Calculated properties

GaAl2BN4 (I-42m), at a pressure of 9 GPa by DFT-PBEsol → low-frequency dielectric constant 9.2
Ba2AlTaO6 (Fm-3m), at a pressure of 8 GPa by DFT-r2SCAN → low-frequency dielectric constant 19.4
RbKPdBr4 (Pmmm), strained +3.38% in shear between [001] and [100] by DFT-PBEsol (remark: doubtful) → low-frequency dielectric constant 5.6
CsSbCl6 (R-3), (0001) plane strained biaxially by +2.4% by r2SCAN+D3(BJ)-ATM → low-frequency dielectric constant 5.6
LiCu2VSe3S (Cm) by DFT (LDA) (remark: doubtful) → low-frequency dielectric constant 7.5
K2CdSnS4 (I-42m), under biaxial strain of +1.5% in the (110) plane, other dimensions fixed by DFT-PBEsol → low-frequency dielectric constant 9.6
Mg3ZnS2Se2 (R3m) by DFT-r2SCAN → low-frequency dielectric constant 7.3
6H-SiC, (10-10) plane strained biaxially by +0.5% by DFT-PBEsol → low-frequency dielectric constant 10.6; vs lab value: unstrained SiC (6H, P63mc): static permittivity 10.2 (low frequency)
PbTi2O5 (Pmmn), at 1.5 GPa by DFT-r2SCAN → low-frequency dielectric constant 28.6
BaSrCa2S4 (Cmmm) by DFT-r2SCAN → low-frequency dielectric constant 15.7
NaYOsH6 (F-43m), at a pressure of 4 GPa by DFT-PBEsol → low-frequency dielectric constant 10.9
NaCl-type MgSe by DFT-PBEsol → low-frequency dielectric constant 17.2
SrMgC2O6 (R-3), (0001) plane strained biaxially by -2% by DFT-r2SCAN → low-frequency dielectric constant 8.5
BaCaS2 (R-3m) by DFT-r2SCAN → low-frequency dielectric constant 12.3
Mg2SiO4 (Cmc2_1), (001) plane strained biaxially by -1.2% by DFT-PBEsol → low-frequency dielectric constant 13.7; vs lab value: unstrained Mg2SiO4 (forsterite, Pnma): static permittivity 6.3 (at 1 MHz)
LaPbSbO6 (P312) by DFT-PBEsol → low-frequency dielectric constant 16.1
La2NbAsO8 (I-4m2), -1% biaxial strain in the (100) plane by DFT-PBEsol → low-frequency dielectric constant 11.4
alpha-PbO2-type GeO2, strained +1.5% in shear between [010] and [100] by r2SCAN+D3(BJ)-ATM → low-frequency dielectric constant 12.9; vs lab value: unstrained GeO2 (P42/mnm): static permittivity 14.5 (single crystal, in the basal plane, infrared reflectance)
LiTl2AlF6 (Fm-3m) by DFT-PBEsol (remark: doubtful: two programs disagree under PBEsol) → low-frequency dielectric constant 25.0
ScBi2SbS6 (P1), uniaxially strained by +2.4% along [001] by DFT-PBEsol → low-frequency dielectric constant 34.3
ZnHfO3 (R-3) by DFT-r2SCAN → low-frequency dielectric constant 19.7
In3AlP3Sb (R3m) by DFT-r2SCAN (remark: doubtful) → low-frequency dielectric constant 13.0
ZnAl2O4 spinel, uniaxial ε_[111] = -2.25%, ε⊥ = 0 by DFT-PBEsol → low-frequency dielectric constant 8.6; vs lab value: unstrained ZnAl2O4 (Fd-3m): static permittivity 8.5 (ceramic, at 12.3 GHz)
TeAsBr (P3m1) by DFT (LDA) (remark: doubtful) → low-frequency dielectric constant 37.5